Computed values

At the r2SCAN level, Na2TlTaSe4 (Fmm2) shows a magnetic moment of 0.00 μB per atom. According to r2SCAN+rVV10, ThNiAsPo2 (Cmcm) has a D_calc of 10.12 g/cc, a cohesive energy of 4.55 eV atom⁻¹ and an electronic density of states at the Fermi level N(EF) of 0.256 per eV per atom. According to r2SCAN, TlSe (thallium monoselenide) (Fm-3m) has a theoretical band-gap energy of 0.00 eV. In experiments on TlSe (I4/mcm), the band gap is 0.74 eV (298 K). According to strained cells' stresses (r2SCAN), zinc-blende ZnS (F-43m) (temperature: 300, bands: hse06, carriers: holes, doping: 19) has a P-wave modulus M as provided to AMSET of 126 GPa. According to HSE06, MgWO4 (C2) has a theoretical lowest direct bandgap of 4.86 eV. Experiment gives MgWO4 (P2/c) an optical gap of 4.17 eV (at an unstated temperature, by ultraviolet–visible spectroscopy, on a sample made by solid-state reaction). According to HSE06, kalsilite (KAlSiO4) (P6_3) has a theoretical band-gap energy of 6.35 eV. According to Boltzmann equation in PET-MAD (on a structure that the potential relaxed and DFT didn't), Rb2TiO3 (rubidium metatitanate) (Cmcm) (temperature: 300) has an average κL at 300 K (MLIP, BTE) of 2.70 W/m·K, a highest principal lattice thermal conductivity at 300 K from the Peierls–Boltzmann equation with a machine-learned force field of 5.40 W/m·K, a min. principal κL (300 K, BTE, MLIP) of 1.30 W/m·K, a highest-to-lowest directional ratio of lattice thermal conductivity κl at 300 K obtained by solving the BTE with a machine learning potential (MLP) of 4.25, a mean lattice contribution to the thermal conductivity at 300 K with all elements monoisotopic (Boltzmann equation, machine-learnt potential) of 2.70 W/m·K and a mean ratio of phonon linewidth to phonon frequency at 300 K from the Boltzmann equation with MLIP force constants of 3.8 %. At the Boltzmann equation in r2SCAN level, K5Na5Ga2O8 (Pmc2_1) (temperature: 300) shows a mean κ_lat at T = 300 K obtained by solving the phonon Boltzmann equation with r2SCAN force constants of 0.94 W/m·K, a r2SCAN BTE phonon thermal conductivity κph in the direction of poorest heat conduction at 300 K of 0.81 W/m·K, a max/min LTC anisotropy at 300 K (DFT-r2SCAN + BTE) of 1.30, a mean relative phonon linewidth at 300 K (r2SCAN) of 5.2 % and a proportion of the phonon thermal conductivity due to interband tunnelling at 300 K in r2SCAN of 60 %.